α-CO (P213) / DD-RSH-CAM / threshold energy for strong absorption (10 per micrometer) 12.91 eV / reflectance at 589 nm 1.548 % / real refractive index (589 nm) 1.284 / imaginary part of the refractive index at 589 nm 0.000 / real refractive index (193 nm) 1.316 / imaginary part of the refractive index at 193 nm 0.000 [lab value: CO (P213): refractive index = 1.3 (film, at 632.8 nm, 20 K, laser interferometry)]
monoclinic LiCrO₂ (lithium chromite) (C2/m, No. 12), (001) in-plane biaxial strain of -1.5% / DFT (PBEsol) / first-shell O bond distance (max.) 2.098 angstrom / strain along the (001) plane normal 0.849 %
Nb3V (Cmcm), -1% uniaxial strain along [001] / BEEF-vdW / density of states N(E) averaged over approximately EF ± 0.2 eV 1.580 states/eV per atom / strain-induced change in total energy 0.982 meV/atom / uniaxial stress σ (positive in tension) -1.611 GPa
triclinic ZrTeSe (P1, No. 1), P1 atomic arrangement with 54% mixed pairs / vdW-DF3-opt1 (remark: doubtful: it includes the strain energy of another functional's geometry) / total-energy difference E − E(ordered Cm) 23.37 meV/atom
Y4Ag3Hg (P4/mmm) / PET-MAD-S 1.6 (machine-learned potential) / elastic stiffness coefficient c44 33.95 GPa / ν_VRH 0.311 / longitudinal sound speed in the polycrystalline material 3.699 km/s / polycrystalline transverse sound velocity 1.935 km/s / Debye characteristic temperature from elastic data 222.3 K
orthorhombic Mo-Ir-Co compound Mo₂IrCo₅ (Amm2, No. 38), +1.5% [010]/[100] shear strain / SCAN / density of states N(E) averaged over approximately EF ± 0.2 eV 0.546 states/eV per atom / electron spin polarization in an energy window around EF 18.68 % / largest on-site spin moment 1.170 Bohr magnetons
monoclinic lithium tin telluride (Li₂Sn₂Te₃) (P2₁/c, No. 14) / DFT (PBEsol) / formation energy per atom -0.48 eV atom⁻¹
monoclinic C₂H₈N₄O₃ (P2₁/c, No. 14), at p = 0.5 GPa / PET-OMat-S+D3(BJ) (machine-learned potential) / minimum optical phonon frequency ω_min at the Γ point (imaginary modes negative) 55.87 cm⁻¹
tetragonal CuInOTe (P4/nmm, No. 129) / r2SCAN meta-GGA / density of states N(E) averaged over approximately EF ± 0.2 eV 0.318 states/eV per atom
orthorhombic Ta-Nb-Pd compound TaNbPd₄ (Cmmm, No. 65) / DFT (PBEsol) / formation energy per atom -0.43 eV atom⁻¹
rhombohedral HfTiZrS₃Se₃ (R3, No. 146) / r2SCAN+D3(BJ) / computed direct gap Eg,dir 0.982 eV
LaSO (Cmce), +1.2% shear strain between [100] and [001] / SCAN / computed direct gap Eg,dir 2.412 eV
kyanite (Al₂SiO₅) (P1̄, No. 2), uniaxial strain ε = -0.8% along [100] / DFT (PBEsol) / cell volume per atom 9.2 Å³/atom [lab value: unstrained Al2SiO5 (P-1): volume = 9.13 Å³/atom (diffraction)]
monoclinic hafnium titanium molybdenum nitride (HfTiMo₂N₂) (Pm, No. 6), +4.5% [001]/[010] shear strain / MACE-MPA-0 (machine-learned potential) / strain-induced change in total energy 7.077 meV/atom / shear stress component 3.983 GPa
FeRu3 (I4/mmm) / DFT-LDA / cell volume per atom 12.4 Å³/atom
elpasolite Cs₂NaYBr₆ (Fm3̄m, No. 225), (001) in-plane biaxial strain of +0.8% / DFT (PBEsol) / D_calc 3.979 g/cm^3 / mean distance to the closest neighbouring atom 3.009 angstrom / shortest Cs–X distance (X in the first shell) 3.977 angstrom / first-shell Cs bond distance (max.) 3.999 angstrom / strain along the (001) plane normal -0.342 % [lab value: Cs2NaYBr6 (Fm-3m): density = 3.9 g/cm³ (Ce-doped)]
Rh4CoAl5 (P4/mmm) / r2SCAN+rVV10 / density of states N(E) averaged over approximately EF ± 0.2 eV 0.221 states/eV per atom / electron spin polarization in an energy window around EF 17.70 % / largest on-site spin moment 0.714 Bohr magnetons
CsAlS2 (R-3m) / HSE06 hybrid DFT / cell volume per atom 23.0 Å³/atom
orthorhombic Rh-Co-Ni compound RhCo₃Ni₂ (Amm2, No. 38), (001) in-plane biaxial strain of -2.4% / DFT (PBEsol) / magnetic moment 1.20 μ_B/atom
Ti2Co3Cu (R-3m) / AM05 / magnetic moment 0.30 μ_B/atom
zinc-blende SiSn, (111) in-plane biaxial strain of +1.5% / r2SCAN meta-GGA / cell volume per atom 27.8 Å³/atom
Mn3Si2 (R-3m) / SevenNet-l3i5 (machine-learned potential) / formation energy per atom -0.34 eV atom⁻¹
trigonal NbPb₂S₅Se (P3m1, No. 156) / r2SCAN-L / density of states N(E) averaged over approximately EF ± 0.2 eV 0.373 states/eV per atom
tetragonal calcium scandium oxide (Ca₃Sc₂O₇) (I4/mmm, No. 139) / LAK / formation energy per atom -2.97 eV atom⁻¹
tetragonal Pr₂Zr₂O₅S₂ (I4/mmm, No. 139), at p = 2.5 GPa / DFT (PBEsol) / largest on-site spin moment 1.893 Bohr magnetons
tetragonal barium calcium manganese oxide (BaCaMnO₄) (I4mm, No. 107) / MS-PBEl (remark: doubtful) / CBM effective mass 0.41 m_e
cubic Ti₄B₃C (Pm3̄m, No. 221) / BLYP / computed band gap 0.00 eV
InAl3PBi3 (Pmm2) / DFT (PBEsol) / computed band gap 0.00 eV
cubic calcium lutetium oxide (CaLu₂O₄) (Fd3̄m, No. 227) / DFT (PBEsol) / cell volume per atom 14.7 Å³/atom [lab value: CaLu2O4 (Pnma): volume = 13.29 Å³/atom (diffraction)]
trigonal iron cobalt germanide (Fe₂Co₃Ge) (P3̄m1, No. 164) / DFT (PBEsol) / density of states N(E) averaged over approximately EF ± 0.2 eV 0.895 states/eV per atom / electron spin polarization in an energy window around EF -58.43 % / largest on-site spin moment 2.725 Bohr magnetons / MCA energy (positive for easy-axis anisotropy) -0.021 meV/atom / Ku -0.298 MJ/m³ / orbital part of the moment on the most strongly magnetic element 0.061 Bohr magnetons
Ta2NbTe4 (Pm) / DFT-LDA (remark: doubtful: it includes the strain energy of another functional's geometry) / formation energy per atom -0.35 eV atom⁻¹
orthorhombic sodium thallium bromide (Na₂TlBr₃) (Immm, No. 71) / HSE06 hybrid DFT / computed direct gap Eg,dir 3.984 eV